{"formula": "rhombohedral Mg₂Co₃As (magnesium cobalt arsenide)", "sg": "R3̄m, no. 166", "xc": "r2SCAN", "calculated E_gap [eV]": 0.00}
{"formula": "trigonal RbMgSbCl₆", "sg": "P312, no. 149", "xc": "HSE06", "calculated E_gap [eV]": 4.30}
{"formula": "rhombohedral Sr-Au-Zn-Ga compound SrAuZnGa", "sg": "R3m, no. 160", "xc": "HSE06", "calculated E_gap [eV]": 0.00}
{"formula": "rhombohedral Nb₃C₂ (niobium carbide)", "sg": "R3m, no. 160", "case": "using the Zr₃C₂ cell parameters", "xc": "HSE06", "calculated E_gap [eV]": 0.00}
{"formula": "tetragonal Mg-Cu-Ga compound MgCuGa", "sg": "I4mm, no. 107", "xc": "HSE06", "calculated E_gap [eV]": 0.00}
{"formula": "hexagonal ordered Mg₀.₅Cd₁.₅Pd", "sg": "P6/mmm, no. 191", "xc": "HSE06", "calculated E_gap [eV]": 0.00}
{"formula": "orthorhombic ordered In₀.₂₅Ga₀.₅Al₀.₂₅Sb", "sg": "Amm2, no. 38", "case": "-2% equibiaxial strain in (100)", "xc": "B3LYP", "calculated E_gap [eV]": 1.12}
{"formula": "orthorhombic Y-Ni-Al compound YNiAl₂", "sg": "Cmcm, no. 63", "xc": "HSE06", "calculated E_gap [eV]": 0.00}
{"formula": "cubic Ba-Zn compound BaZn", "sg": "Pm3̄m, no. 221", "xc": "r2SCAN+SOC", "calculated E_gap [eV]": 0.00}
{"formula": "trigonal W₂TiSiC₄", "sg": "P3m1, no. 156", "case": "+1% equibiaxial strain in (0001)", "xc": "BEEF-vdW", "calculated E_gap [eV]": 0.00}
{"formula": "MgCd2SSe2", "sg": "Immm", "xc": "DD-RSH-CAM+SOC", "calculated E_gap [eV]": 1.37}
{"formula": "B8 magnesium telluride", "xc": "HSE06", "calculated E_gap [eV]": 1.47, "measured": "MgTe (F-43m): band gap 3.5 eV (quoted in the Experimental column of Table 1)"}